PET-MAD-S 1.6 (machine-learned potential) run on Ge₂N₂O (Imm2), under uniaxial strain of +3% in the [010] direction finished: volume per atom = 14 Å³/atom; vs experiment: unstrained Ge2N2O (Cmc21): volume 13.68 Å³/atom (diffraction)
DFT-PBEsol run on WC-type NNb finished: volume per atom = 11 Å³/atom; vs experiment: volume 10.44 Å³/atom (diffraction)
DFT (LDA) run on antifluorite K₂Se (Fm3̄m) finished: volume per atom = 35 Å³/atom; vs experiment: volume 37.69 Å³/atom (diffraction)
rev-vdW-DF2 run on MoReS₄ (P6̄m2), pressurized to 1.5 GPa finished: volume per atom = 17 Å³/atom
DFT-r2SCAN run on ordered Cd₀.₅Zn₀.₅Se (P3m1) finished: volume per atom = 26 Å³/atom
DFT-PBEsol run on ordered Mg₀.₇₅Cd₀.₂₅O (Pm3̄m), under biaxial strain of +1% in the (110) plane finished: volume per atom = 11 Å³/atom
EAM (force field) run on L12 Co₃Ti finished: volume per atom = 13 Å³/atom; vs experiment: volume 11.38 Å³/atom (diffraction)
PBE+U run on K₂Mn₂O₇Sb₂ (P3̄m1) finished: volume per atom = 20 Å³/atom
r2SCAN+D4 run on wurtzite InP (P6₃mc), under uniaxial strain of -1% in the [0001] direction finished: volume per atom = 25 Å³/atom; vs experiment: unstrained InP (F-43m): volume 25.41 Å³/atom (diffraction)
MACE-MPA-0 (machine-learned potential) run on LaLuAl2O6 (I-42m), +3% biaxial strain in the (001) plane finished: volume per atom = 11 Å³/atom
SevenNet-l3i5 (machine-learned potential) run on GeO₇Sc₂Si (Cm) finished: volume per atom = 12 Å³/atom
PET-MAD-S 1.6 (machine-learned potential) run on Mo₂PdPt₃ (Pmm2), under biaxial strain of +2% in the (001) plane finished: volume per atom = 15 Å³/atom
optB88-vdW run on Se₂Zr (Fm3̄m) finished: volume per atom = 24 Å³/atom
DFT-PBEsol run on N₆Sc₅Y (P4/mmm) finished: volume per atom = 12 Å³/atom
CHGNet 0.3.0 (machine-learned potential) run on β-LiPb (Pm-3m) finished: volume per atom = 23 Å³/atom; vs experiment: volume 21.84 Å³/atom (diffraction)
RPBE+D3 run on CuPt-type In₀.₅Ga₀.₅P finished: volume per atom = 24 Å³/atom
PBE+D3(BJ) run on Se₈TaZr₃ (P2/m) finished: volume per atom = 23 Å³/atom
PET-OMAD-S (machine-learned potential) run on Al₂CuIr (Cmme) finished: volume per atom = 13 Å³/atom
DFT-PBE run on AuCrTe2 (P-3m1), +1% biaxial strain in the (11-20) plane finished: volume per atom = 24 Å³/atom
DFT (LDA) run on As₂CaCu₂O₈Sr₂ (I4/mmm) finished: volume per atom = 13 Å³/atom
SevenNet-l3i5 (machine-learned potential) run on BaO₆SrTi₂ (P4mm) finished: volume per atom = 13 Å³/atom
GFN1-xTB (tight binding) run on SnGe (P63mc) finished: volume per atom = 28 Å³/atom
MACE-MPA-0+D3(BJ) (machine-learned potential) run on LuO₃Y (R32) finished: volume per atom = 14 Å³/atom
MACE-MPA-0 (machine-learned potential) run on N₂NbV (Imm2) finished: volume per atom = 10 Å³/atom